Computed values

At the HSE12s level, B20 RuGe (uniaxially strained by +1% along [111]) shows a calculated minimum vertical band gap of 0.716 eV, a strain energy per atom of 1.485 meV per atom and a uniaxial tensile stress (negative in compression) of 3.530 GPa. Measurements on unstrained RuGe (B20 cubic, P213) find a band gap of 0.15 eV (ceramic, electrical resistivity).
According to HISS, ordered MgSn$_{0.5}$Si$_{0.5}$N$_2$ (I$\bar{4}$, tetragonal) has a calculated minimum vertical band gap of 4.556 eV.
At the HSE06 level, RbCdAs (P4/nmm, tetragonal) shows a calculated minimum vertical band gap of 0.862 eV.
According to DD-RSH-CAM, CsIn3Br4 (Cmmm) (on the lattice of TlIn3Br4) has a calculated minimum vertical band gap of 2.527 eV.
According to r2SCANh, ordered InP$_{0.5}$As$_{0.25}$Sb$_{0.25}$ (P3m1, trigonal) has a calculated minimum vertical band gap of 0.153 eV.
At the PBEsol level, MgPb$_2$SnSe$_4$ (C2/m, monoclinic) (under an applied pressure of 3 GPa) (remark: doubtful: the gap is so narrow that the bands may be crossed or inverted) shows a calculated minimum vertical band gap of 0.361 eV.
At the HSE06 level, Ga$_5$NP$_4$ (I$\bar{4}$, tetragonal) (keeping the Al$_5$NP$_4$ lattice) shows a calculated minimum vertical band gap of 2.413 eV.
At the HSE06+D3 level, ordered As$_2$Se$_{1.5}$Te$_{1.5}$ (Cm, monoclinic) shows a calculated minimum vertical band gap of 0.804 eV.
At the r2SCAN+SOC level, PbSi$_7$C$_8$ (R3m, rhombohedral) shows a calculated minimum vertical band gap of 1.023 eV.
According to rev-vdW-DF2, Bi$_2$S$_2$Te (C2/m, monoclinic) (uniaxially strained by +0.75% along [100]) has a calculated minimum vertical band gap of 0.902 eV.
According to HSE06, CdHfN$_2$ (R$\bar{3}$m, rhombohedral) has a calculated minimum vertical band gap of 3.260 eV.
At the PBEsol level, Na4BaAs2 (R-3m) shows a calculated minimum vertical band gap of 0.611 eV.
At the PBEsol level, Al$_4$NP$_3$ (R3m, rhombohedral) shows a calculated minimum vertical band gap of 0.365 eV.
According to M08-HX, CdHgZnSe$_3$ (P3m1, trigonal) has a calculated minimum vertical band gap of 3.370 eV.
At the PBEsol level, PtP2 (Pa-3) (on the lattice of PtAs2) shows a calculated minimum vertical band gap of 1.076 eV.
According to SOGGA, Li6PO5F (F-43m) has a calculated minimum vertical band gap of 5.272 eV.